Calculated properties

| compound | space group | case | theory | remark | result | observed |
|---|---|---|---|---|---|---|
| rock-salt CrN | Fm-3m | - | HSE06 hybrid DFT | - | largest on-site spin moment 2.535 Bohr magnetons | ordered moment = 2.4 μB (for Cr, in the orthorhombic phase below the Néel point, by neutron diffraction) |
| GdScO2 | R-3m | at 8 GPa | LDA+U+SOC | - | largest on-site spin moment 6.810 Bohr magnetons; largest absolute orbital contribution to an atom's magnetic moment 0.014 Bohr magnetons | - |
| FeGa2S4 | No. 111 | at the lattice parameters of FeGa2Se4 | SCAN+rVV10 | - | largest on-site spin moment 3.455 Bohr magnetons | - |
| SrMoF6 | P312 | - | BEEF-vdW | - | largest on-site spin moment 1.716 Bohr magnetons | - |
| NiGaO3 | No. 194 | -0.5% (11-20) biaxial strain | HSEsol | - | largest on-site spin moment 0.946 Bohr magnetons; strain energy Es -36.18 meV per atom; mean in-plane normal stress in the tension-positive convention 3.718 GPa | - |
| Mn2SnS4 | No. 65 | - | AM05 | - | largest on-site spin moment 4.159 Bohr magnetons | - |
| MnZnTe2 | No. 115 | - | B1WC | - | largest on-site spin moment 4.227 Bohr magnetons | - |
| Ba2GdSbO6 | No. 225 | - | PBE0 | - | largest on-site spin moment 6.831 Bohr magnetons | - |
| CuHg2As2O8 | No. 2 | - | B3LYP | - | largest on-site spin moment 0.704 Bohr magnetons | - |
| VZr2S3Se3 | No. 156 | - | HISS | - | largest on-site spin moment 1.489 Bohr magnetons | - |
| MgCr2O5 | No. 63 | - | DFT (PBEsol) | doubtful: two programs disagree under PBEsol | largest on-site spin moment 1.562 Bohr magnetons | - |
| V3SnO8 | Immm | - | optB86b-vdW+U | - | largest on-site spin moment 1.062 Bohr magnetons | - |